DFT results

Compound	Space group	Case	Method	Remark	Result	measured
trigonal lithium hexafluoromanganate(IV)	P-3m1	-	PBE	-	largest spin moment on one atom 2.712 μB	-
tetragonal O6PbRu2Sr	P4mm	on the lattice of PbSrSn2O6	PBE	doubtful	largest spin moment on one atom 1.133 μB	-
gaspéite (nickel carbonate)	-	+1% biaxial strain in the (0001) plane	WC	-	largest spin moment on one atom 1.550 μB	NiCO3 (R-3c): ordered moment = 1.9 μB (for Ni, at 4.5 K, by neutron diffraction, on a powder)
rhombohedral manganese metastannate	R-3	on the lattice of MnGeO3	PBE+U	-	largest spin moment on one atom 4.599 μB	-
hexagonal GdHgPb	P63/mmc	-	PBE	-	largest spin moment on one atom 6.804 μB	-
monoclinic Fe2K2O13Ta4	C2/m	-	PBE+U	-	largest spin moment on one atom 3.740 μB	-
monoclinic Fe3Li4O8Ti	C2/m	-	PBE+U	-	largest spin moment on one atom 4.270 μB	-
orthorhombic Al8EuSr	Cmmm	-4.5% biaxial strain in the (001) plane, other dimensions held	PBE	-	largest spin moment on one atom 6.517 μB; energy relative to the unstrained cell 44.95 meV/atom; mean in-plane stress, positive in tension -8.091 GPa	-
monoclinic O8TaTiV2	Cm	-	r2SCAN+D3(BJ)	-	largest spin moment on one atom 1.117 μB	-
rhombohedral Bi2FeLaO6	R3	at 20 GPa	LDA	-	largest spin moment on one atom 4.020 μB	-
scheelite-type samarium arsenate	-	-	PBEsol	-	largest spin moment on one atom 4.963 μB	-
rhombohedral cobalt metastannate	R-3	-	HSE06	not the ground state	largest spin moment on one atom 2.722 μB	-
monoclinic NiO10P2Pt2	P21/c	-	r²SCAN	-	largest spin moment on one atom 1.680 μB	-
Fe2SeTe	-	two-dimensional crystal	revPBE	-	largest spin moment on one atom 1.883 μB	-
monoclinic copper pyrophosphate	C2	on the lattice of Cu2V2O7	PBE	-	largest spin moment on one atom 0.579 μB	-
Cr2Sb3Nb3O14	R-3m	-	r²SCAN	-	largest spin moment on one atom 2.900 μB	-
MnPTe3	C2	-	HSE06	-	largest spin moment on one atom 3.814 μB	-
cubic CaCr4Fe3O12	Im-3	-	r²SCAN	-	largest spin moment on one atom 4.070 μB	-
rhodochrosite (manganese carbonate)	-	-	PBEsol	-	largest spin moment on one atom 4.450 μB	ordered moment = 5 μB (calcite, for Mn)
monoclinic BiMnSe3	C2/m	on the lattice of BiMnS3	HSE06	-	largest spin moment on one atom 3.468 μB	-
K2FeNb5O15	Cmmm	-	PBE+U	-	largest spin moment on one atom 4.270 μB	-
orthorhombic FeMnO4Si	P212121	-	PBE+U	-	largest spin moment on one atom 4.620 μB	-
hexagonal Ge3O9RbV	P-6c2	-	PBE+U	-	largest spin moment on one atom 0.000 μB	-
calcite-type iron borate	-	-	r²SCAN	not the ground state	largest spin moment on one atom 4.028 μB	ordered moment = 4.7 μB (for Fe, at 77 K)
tetragonal AlFeLa2O6	P4/mmm	at 5 GPa	vdW-DF-cx	doubtful	largest spin moment on one atom 2.194 μB	-
CoCrCl6	-	sheet, +4% uniaxial strain along a shortest lattice vector	PBEsol+U	doubtful: the run may have ended in a false, metastable or unconverged electronic or spin state	largest spin moment on one atom 2.813 μB	-
VTi3O8	C222	on the lattice of NbTi3O8	PBE	-	largest spin moment on one atom 0.754 μB	-
Tl2LiFeF6	P-3m1	-	PBE	-	largest spin moment on one atom 3.895 μB	-
Br4NiSn	-	two-dimensional crystal, on the lattice of CoNiBr4	WC	-	largest spin moment on one atom 1.297 μB	-
tetragonal cobalt(II) fluoride	P42/mnm	-1.5% biaxial strain in the (001) plane	PBEsol	-	largest spin moment on one atom 2.558 μB; energy relative to the unstrained cell 2.990 meV/atom; mean in-plane stress, positive in tension -2.338 GPa	unstrained CoF2 (P42/mnm): ordered moment = 2.57 μB (for Co, at a low temperature)
monoclinic dysprosium tantalate	P2/c	-2% uniaxial strain along [010]	r2SCANh	not the ground state	largest spin moment on one atom 4.941 μB	-
orthorhombic MnNa5O4	Pmn21	-	PBE+U	-	largest spin moment on one atom 3.760 μB	-